DFT results

We ran r²SCAN on orthorhombic Al₂AgFe (Pmmn) and found that its maximum local moment m_max is 2.61 μ_B, its net magnetization is 0.00 T, its absolute value of the spin polarization at E_F is 0.00 % and its energy advantage of parallel spin alignment over the best alternative arrangement is -7 meV per magnetic atom.
When Bi2NiO5 (P1) is calculated with r²SCAN+U+rVV10, the ρ_calc is 9.18 g/cm³ and the E_hull (compound itself excluded from the hull) is 34 meV atom⁻¹.
We ran r²SCAN+U on monoclinic VMgBaF₆ (P2₁) and found that its maximum local moment m_max is 2.22 μ_B, its net magnetization is 0.00 T and its energy advantage of parallel spin alignment over the best alternative arrangement is -3 meV per magnetic atom.
We ran the RPA on formation and cohesion (on r²SCAN's orbitals) on cubic dicalcium silicide and found that its random-phase-approximation (RPA) formation energy is -0.49 eV per atom and its RPA atomization energy per atom is 3.01 eV per atom. Measurements on Ca2Si (Pnma) find a formation enthalpy of -168 kJ/mol, or -0.5804 eV/atom (powder, 298 K, Knudsen effusion mass spectrometry and microbalance).